How well do first-principles methods describe monoclinic Pb3(PO4)2 (C2/c)?

Formation energy
- calculated, vdW-DF3-opt2: -2.016 eV/atom
- calculated, r²SCAN+rVV10: -2.11 eV/atom
- calculated, r2SCAN: -2.063 eV/atom
- calculated, r²SCANh: -2.07 eV/atom
- measured: -620.3 kcal/mol, or -2.069 eV/atom (formation enthalpy, single crystal, 298 K)
- measured: -2594 kJ/mol, or -2.068 eV/atom (formation enthalpy, 298.15 K)

Density
- calculated, r2SCAN: 7.26 g/cm³
- calculated, vdW-DF3-opt2: 7.43 g/cm³
- calculated, r²SCANh: 7.26 g/cm³
- calculated, r²SCAN+rVV10: 7.56 g/cm³
- measured: 7.38 g/cm³ (low-temperature monoclinic, single crystal, directly measured density)
- measured: 7.45 g/cm³

Volume
- calculated, r²SCANh: 14.28 Å³/atom
- calculated, r2SCAN: 14.28 Å³/atom
- calculated, vdW-DF3-opt2: 13.95 Å³/atom
- calculated, r²SCAN+rVV10: 13.71 Å³/atom
- measured: 13.90 Å³/atom (298 K, diffraction)
- measured: 13.72 Å³/atom (diffraction)
- measured: 13.94 Å³/atom (298 K, diffraction)
- measured: 13.91 Å³/atom (298 K, diffraction)